Within B3LYP, ZrIr (Pm-3m) is found to have an energy of formation of -0.98 eV per atom. BaGd2ZnO5 (Pnma) was studied in r2SCAN, where its volume equals 14.3 Å³ per atom. When it is measured, the volume is 14.36 Å³/atom (diffraction). PbFeO(BO3) (Pnma) was studied in revPBE, where its elastic constant C33 equals 77.9 GPa, its elastic constant C44 equals 48.4 GPa and its elastic constant C66 equals 32.2 GPa. Ba2ZrS4 (I4/mmm) was studied in SCAN, where its volume equals 28.0 Å³ per atom. Within revTPSS, NbS2Cl2 (C2/m) (remark: it relaxed far from the starting structure) is found to have a calculated band gap of 1.73 eV. As measured, NbS2Cl2 (C2/m) has a band gap of 1.89 eV (single crystal, 298 K, indirect, optical absorption). SrMgSnSe4 (Fdd2) was studied in optB88-vdW, where its energy of formation equals -1.16 eV per atom. Within r2SCAN, chalcopyrite AgAlSe2 is found to have a lattice constant a of 6.002 Å and a lattice constant c of 10.917 Å. Measurements on it find a = 5.968 Å. zinc-blende CdTe was studied in r²SCAN, corrected for spin-orbit coupling, where its energy of formation equals -0.56 eV per atom. As measured, it has a formation enthalpy of -100.8 kJ/mol (cubic, 298 K). Within PBE+D3, NdB6 (Pm-3m) is found to have a bulk modulus of 182 GPa. When it is measured, the bulk modulus is 205 GPa (single crystal, 200 K, ultrasonic). Cd4P2I3 (Pbca) was studied in vdW-DF3-opt2, where its energy of formation equals -0.33 eV per atom. Within PBEsol, chalcopyrite ZnSnP2 (remark: without LO-TO splitting) is found to have a top optical phonon of 350 cm⁻¹. Within HSE06+D3, C15 ZrFe2 (Fd-3m) is found to have a bulk modulus of 135 GPa. As measured, ZrFe2 (Fd-3m) has a bulk modulus of 148.2 GPa (C15 Laves, polycrystal, corrected for porosity, ultrasonic pulse-echo). Within rVV10, hcp Co (P63/mmc) is found to have an isotropic shear modulus of 104 GPa, an isotropic Young's modulus of 269 GPa, an isotropic Poisson's ratio of 0.293, an elastic constant C11 of 364 GPa, an elastic constant C12 of 174 GPa and an elastic constant C13 of 116 GPa. Experimentally, it has a shear modulus of 75 GPa, a Young's modulus of 211 GPa (hcp), a Poisson's ratio of 0.32 (α (hexagonal)), a C11 of 307 GPa (hcp, 298 K), a C12 of 165 GPa (single crystal, 298 K) and a C13 of 101.9 GPa (hcp, single crystal, 73 K). PdSn2 (I41/acd) was studied in HSEsol, where its energy of formation equals -0.47 eV per atom. Experimentally, it has a formation enthalpy of -150 kJ/mol, or -0.518 eV per atom (at 300 K, by direct drop calorimetry). Within r²SCAN0, post-perovskite CaIrO3 is found to have a spin moment of Ir of 0.51 μB. Within PBEsol, Reuss's bound at 300 K, on the crystal relaxed again in that, Li (Im-3m) is found to have a bulk modulus of 12 GPa. When Li (Im-3m) is measured, the bulk modulus is 11.6 GPa (isothermal).